Simulation summary

At the r²SCAN level, Bi15ScO24 (Pm, No. 6) shows a volume per atom of 16.8 A^3/atom.

At the HSE level, Cu2MgSiSe2S2 (C2, No. 5) shows a volume per atom of 20.5 A^3/atom.

According to r²SCAN, Sc2GeO5 (C2/c, No. 15) has a volume per atom of 12.5 A^3/atom.

At the r²SCAN level, V2CuC (P63/mmc, No. 194) shows a volume per atom of 11.3 A^3/atom.

According to r²SCAN+rVV10, SnMo31S64 (P-6m2) has a volume per atom of 18.2 A^3/atom.

According to r²SCAN, Hf2Ga3 (Fdd2, No. 43) has a volume per atom of 17.4 A^3/atom. In the lab, it shows a volume of 17.53 Å³/atom (diffraction).

At the r²SCAN+rVV10 level, Ca3Al2P4 (C2/c, No. 15) shows a volume per atom of 22.0 A^3/atom.

According to r²SCAN, Nb2SnC MAX phase has a volume per atom of 15.9 A^3/atom.

At the r²SCAN+U+rVV10 level, K3MoCl6 (P21/c, No. 14) shows a volume per atom of 27.0 A^3/atom.

According to r²SCAN+D4, GeSb2Se4 (R-3m, No. 166) has a volume per atom of 25.8 A^3/atom.

At the r²SCAN level, Sc6Ru5In (Immm, No. 71) shows a volume per atom of 17.1 A^3/atom.

At the r²SCAN level, CuGaTeS (I212121, No. 24) shows a volume per atom of 22.7 A^3/atom.

At the r²SCAN level, Nb3V2Ge3 (P63/mcm, No. 193) shows a volume per atom of 15.4 A^3/atom.

According to r²SCAN+rVV10, Zr3CTe (Cmcm, No. 63) has a volume per atom of 18.7 A^3/atom.

At the r²SCAN level, MgGaF5 (C2221) shows a volume per atom of 11.0 A^3/atom.

According to r²SCAN, MnCoAl5 (Cmcm) has a volume per atom of 14.1 A^3/atom.

At the r²SCAN level, Sr3MgSn3 (C2/m) shows a volume per atom of 32.8 A^3/atom.

At the r²SCAN level, AlSiCN (Pmc21, No. 26) shows a volume per atom of 10.4 A^3/atom.

At the r²SCAN level, Sr2PaO4 (Pbam, No. 55) shows a volume per atom of 16.6 A^3/atom.

According to r²SCAN+rVV10, Sr2AuZn (Amm2, No. 38) has a volume per atom of 29.7 A^3/atom.

According to r²SCAN, Ba2Rh2Sn (Immm) has a volume per atom of 27.0 A^3/atom.

According to r²SCAN, scheelite-type SmAsO4 has a volume per atom of 12.3 A^3/atom.

According to r²SCANh, MgCdSe2 (P-4m2, No. 115) has a volume per atom of 27.4 A^3/atom.

According to r²SCAN, TbTiGe (I4/mmm, No. 139) has a volume per atom of 21.2 A^3/atom. Experimentally, TbTiGe (P4/nmm) has a volume of 20.76 Å³/atom (diffraction).